Calculations on a RbF(100) [Fm3̄m]/Sc₂O₃(110) [Ia3̄] junction with r2SCAN+rVV10 with HSE06 band edges yield a valence offset (film less substrate) of -3.01 eV and a conduction offset (film less substrate) of -0.949 eV.
Calculations on Im-3m Ta(110) on I41/a ZrGeO4(001), fit 2 with r2SCAN+rVV10 yield a shortest distance across of 2.03 Å and an interface dipole of 0.635 eV.
With r2SCAN+rVV10, we obtain for PtCoO₂(112̄0) [R3̄m] on a PbTe(100) [Fm3̄m] substrate a shortest distance across of 2.43 Å and an interface dipole of 0.710 eV.
Calculations on a bilayer with BN on top of Bi₂Te₂Se with HSE06 with r2SCAN's spin-orbit shift yield a calculated upper sheet's gap of 5.65 eV.
Calculations on Fm-3m Ca(100) on I4/mmm Ca4As2O(001) with r2SCAN+rVV10 with HSE06 band edges (remark: this method failed a lab check: a barrier's change between two metals on one substrate) yield an electron barrier of 0.0437 eV and a hole barrier of 1.82 eV.
With r2SCAN+rVV10, we obtain for Fm-3m Cu(111) on Fm-3m CoSi2(111) a work of separation of 3.17 J/m², a shortest distance across of 2.21 Å and a contact potential of -0.258 eV.
With r2SCAN+rVV10, we obtain for a bilayer with LaOI on top of PbFI a binding energy of 9.49 meV/Å², a spacing of 3.85 Å and an interface dipole of 6.42e-05 eV.
Calculations on Ag(111) [Fm3̄m] on a RbSmSe₂(0001) [R3̄m] substrate with r2SCAN+rVV10 yield a shortest distance across of 3.40 Å and an interface dipole of 2.51 eV.
With DFT-r2SCAN, we obtain for cubic BaNbO₃ a volume of 13.8 Å³ per atom. In experiments on it, the volume is 13.18 Å³/atom (diffraction).
With r2SCAN+rVV10 with HSE06 band edges, we obtain for CoGe₂(110) [Cmce] on a Li₃N(112̄0) [P6/mmm] substrate, fit 2 (remark: this method failed a lab check: a barrier's change between two metals on one substrate) an electron barrier of 0.647 eV and a hole barrier of 1.36 eV.
Calculations on CrHf deposited on a-HfO₂ with DFT-r2SCAN (remark: a learned potential made the glass; this method failed a lab check: effective work function on HfO₂) yield an effective work function of 3.50 eV.
With r2SCAN+rVV10 with HSE06 band edges, we obtain for Mg(0001) [P6₃/mmc] on a RbSmO₂(0001) [R3̄m] substrate (remark: this method failed a lab check: a barrier's change between two metals on one substrate; 4f levels left out) an electron barrier of 4.18 eV and a hole barrier of 0.703 eV.
With r2SCAN+rVV10 with HSE06 band edges, we obtain for the MgO(001)/Os(0001) interface an electron barrier of 4.54 eV.
Calculations on SrTl(111) [Pm3̄m] on an Al₅C₃N(0001) [P6₃/mmc] substrate with r2SCAN+rVV10 yield a shortest distance across of 2.59 Å and an interface dipole of 0.353 eV.
With r2SCAN+rVV10, we obtain for In(101) [I4/mmm] on a Nb₃B₂(110) [P4/mbm] substrate a work of separation of 2.94 J/m², a shortest distance across of 2.91 Å and a contact potential of -0.773 eV.
With r2SCAN+rVV10, we obtain for SrSe(100) [Fm3̄m] on a Li₃P(0001) [P6₃/mmc] substrate a work of separation of 0.451 J/m², a shortest distance across of 2.56 Å and an interface dipole of 0.171 eV.
Calculations on SrZrO3/KTaO3 on SrZrO3(001) with a dielectric-dependent hybrid+SOC yield a hole barrier from the first layer into the second of -0.556 eV, a calculated first layer's gap of 5.93 eV and a calculated second layer's gap of 3.53 eV.
With r2SCAN+rVV10, we obtain for orthorhombic zinc germanium nitride in Pna2₁, orthorhombic a density of 6.12 g/cm³, an energy above competing phases of -235 meV/atom and a cohesive energy of 4.23 eV/atom.
With r2SCAN+rVV10, we obtain for Pm-3n V3Si(111) on Fm-3m Co2FeAl(111) a work of separation of 5.91 J/m², a shortest distance across of 2.18 Å and a contact potential of -0.0678 eV.
With r2SCAN+rVV10, we obtain for PbTiO₃(110) [Pm3̄m] on a CuGaS₂(101) [I4̄2d] substrate a work of separation of 0.885 J/m², a shortest distance across of 1.86 Å and an interface dipole of -1.68 eV.
With r2SCAN+rVV10 with HSE06 band edges, we obtain for a ZrO₂(001) [P4₂/nmc]/SiO₂(001) [P4₁2₁2] junction a valence offset (film less substrate) of 0.664 eV and a conduction offset (film less substrate) of -1.20 eV.
Calculations on a bilayer with LaOI on top of BiTeBr with HSE06 with r2SCAN's spin-orbit shift yield a calculated lower sheet's gap of 1.41 eV and a calculated upper sheet's gap of 4.50 eV.
Calculations on Fm-3m Na2Se(110) on Fm-3m LaN(100) with r2SCAN+rVV10 with HSE06 band edges yield a valence offset (film less substrate) of -1.70 eV and a conduction offset (film less substrate) of 0.608 eV.
With r2SCAN+rVV10 with HSE06 band edges, we obtain for GaSe on MoSi2N4 (remark: this method failed a lab check: barrier for holes) a hole barrier from the lower sheet into the upper of 0.334 eV.